Calculated properties

BaZn₂Si (Cmcm, #63) was studied in PET-OMat-S (machine-learned potential), where its Debye temperature (elastic) equals 217.1 K.
La2GaAl2Sn (P-6m2) was studied in r2SCAN, where its volumetric mass density equals 5.591 g/cm3, its mean nearest-neighbour distance equals 2.842 Å, its lattice parameter along the a axis equals 4.462 Å, its unit-cell edge length c equals 8.961 Å and its mean distance d_avg of the 3 nearest atoms from the Sn site equals 2.576 Å.
Pt₂AgCu₃Al₂ (R3m, #160) was studied in r2SCAN, where its volumetric mass density equals 11.28 g/cm3, its mean nearest-neighbour distance equals 2.555 Å, its lattice parameter along the a axis equals 4.253 Å, its unit-cell edge length c equals 20.94 Å and its average Pt-site bond length (first coordination sphere) equals 2.733 Å.
PdRuSi₂ (P4mm, #99) (using the NiPdSi₂ cell parameters) was studied in HSE06, where its DOS near EF (about ±0.2 eV) equals 0.412 states/eV per atom and its average Fermi velocity equals 3.109 10⁵ m/s.
RbPbIBr₂ (Cmc2₁, #36) was studied in PET-OMat-S (machine-learned potential), where its Hill-averaged shear modulus GH equals 6.37 GPa, its Young's modulus (Voigt–Reuss–Hill average) equals 16.61 GPa, its Poisson's ratio νH in the Hill approximation equals 0.303, its speed of sound (longitudinal, polycrystalline) equals 2.193 km s⁻¹, its transverse elastic wave velocity in the polycrystal equals 1.166 km s⁻¹ and its Debye temperature (elastic) equals 112.4 K.
HfVO₄ (C2/m, #12) was studied in r2SCAN, where its maximum spin magnetic moment on a single atom equals 1.008 μB.
In the lab, Ni3Al (Pm-3m) shows a C12 of 149 GPa (L1_2, extrapolated to 0 K), a C44 of 125 GPa (L1_2, single crystal, 298 K), an ordered moment of 0.075 μB (cubic Cu3Au type (L1_2), for Ni, magnetisation) and a Poisson's ratio of 0.305 (polycrystal, 298 K). Within PBEsol, γ′-trinickel aluminide (Pm-3m, #221) is found to have an elastic stiffness coefficient c12 of 168.9 GPa, an elastic stiffness coefficient c44 of 143.9 GPa, a maximum spin magnetic moment on a single atom of 0.239 μB, a Poisson's ratio νH in the Hill approximation of 0.299, a speed of sound (longitudinal, polycrystalline) of 6.500 km s⁻¹ and a transverse elastic wave velocity in the polycrystal of 3.482 km s⁻¹.
Within PBEsol, YPdMn (Pmma) (remark: not the ground state; doubtful; without LO-TO splitting) is found to have a top zone-centre optical mode of 395 1/cm.
Within LDA, NbRhCoCu (F-43m, #216) is found to have a computed energy gap of 0.00 eV.
C2N2Se3 (Pnma) (at 3 GPa) was studied in r²SCAN+D3(BJ), where its longest Se bond length in the first coordination shell equals 2.344 Å and its ΔV/V0 equals -13.44 %.
Pb5GeO8 (P-1) (-2% biaxial strain in the (001) plane) was studied in LAK (remark: doubtful), where its orientationally averaged effective hole mass (harmonic average) equals 1.414 m_e.
Co₆NbSi₄ (P-6m2, #187) was studied in PET-OMat-S (machine-learned potential), where its K0 equals 210 GPa.
Within LDA, YScCS (P6₃mc, #186) is found to have a computed energy gap of 0.00 eV.
Within PET-OMat-S (machine-learned potential), Sc₂PdSb₃ (P-4m2, #115) is found to have a Hill-averaged shear modulus GH of 16.45 GPa, a Young's modulus (Voigt–Reuss–Hill average) of 45.44 GPa, an elastic stiffness coefficient c11 of 87.93 GPa, an elastic stiffness coefficient c12 of 82.39 GPa, an elastic stiffness coefficient c13 of 41.53 GPa and an elastic stiffness coefficient c33 of 80.79 GPa.
FeCoPtPd (Pmmm, #47) was studied in r2SCAN, where its net magnetization equals 1.47 Bohr magnetons per atom.
Within r2SCAN, Ge₃Si₃C₂ (Pm, #6) ((001) biaxial strain, ε = +1.5%) is found to have a mean atomic volume of 16.5 Å^3/atom.
Cd3Mg2Se4Te (Imm2) was studied in HSE06, where its E_form equals -0.98 eV/atom.
Experimentally, unstrained NpSn3 (Pm-3m) has an ordered moment of 0.28 μB (for Np). Within HISS, NpSn₃ (Pm-3m, #221) ((001) biaxial strain, ε = +4.5%) is found to have a DOS near EF (about ±0.4 eV) of 0.478 states/eV per atom and a maximum spin magnetic moment on a single atom of 3.932 μB.
Within r²SCAN+rVV10, IrCoRhAl4 (Amm2) (-1% biaxial strain in the (001) plane) is found to have a DOS near EF (about ±0.2 eV) of 0.367 states/eV per atom, an E_strain of 3.421 meV/atom and a half-trace of the in-plane stress tensor (compression negative) of -3.969 GPa.
Within revTPSS, MgZrCu₄ (F-43m, #216) is found to have a mean atomic volume of 14.2 Å^3/atom.
Cu₃Pt₉Al₄ (Amm2, #38) was studied in PBEsol, where its mean atomic volume equals 13.9 Å^3/atom.
Li2UF8 (I4/mmm) was studied in PBEsol (remark: without LO-TO splitting), where its top zone-centre optical mode equals 580 1/cm.
Within r²SCAN+rVV10, CoNi₄Cu₃ (Cmmm, #65) (using the CoNi₄Ag₃ cell parameters) is found to have a net magnetization of 0.56 Bohr magnetons per atom.
Y2Cu4Sb5 (I4/mmm) was studied in PBEsol, where its DOS near EF (about ±0.4 eV) equals 0.304 states/eV per atom, its Hill-averaged shear modulus GH equals 26.54 GPa, its Young's modulus (Voigt–Reuss–Hill average) equals 71.91 GPa, its elastic stiffness coefficient c11 equals 135.8 GPa, its elastic stiffness coefficient c12 equals 59.01 GPa and its elastic stiffness coefficient c13 equals 65.31 GPa.
Pb₇Bi₂ (P-31m, #162) was studied in r²SCAN+SOC (remark: doubtful: the k-mesh, or the interpolation on it, may be too coarse), where its DOS near EF (about ±0.2 eV) equals 0.630 states/eV per atom.
kaliochalcite (KH₃Cu₂S₂O₁₀) was studied in r2SCAN, where its net magnetization equals 0.11 Bohr magnetons per atom.
C₁₀H₂₂Cl₄Se₂Sn (C2/c, #15) (under 2 GPa pressure) was studied in HSE06+D3, where its computed energy gap equals 4.00 eV.
Within HSE12s, Na2OsCl6 (R-3) (-1.5% biaxial strain in the (0001) plane, other dimensions held) is found to have a net magnetization of 0.22 Bohr magnetons per atom.
Within MACE-MPA-0 (machine-learned potential), Cd₄HgSe₅ (I-4, #82) is found to have a K0 of 39 GPa.
V3Ru2 (P4/mmm) (-1% biaxial strain in the (110) plane) was studied in PBEsol (remark: doubtful), where its E_strain equals 3.596 meV/atom.
Fe₂Mn (C2/m, #12) (uniaxially strained by +3% along [010]) was studied in MEAM (force field), where its E_strain equals 2.431 meV/atom and its σ (uniaxial, tension positive) equals 2.258 GPa.
Hf3TiO8 (R-3m) (at 4 GPa) was studied in PBEsol, where its orientationally averaged effective hole mass (harmonic average) equals 0.730 m_e.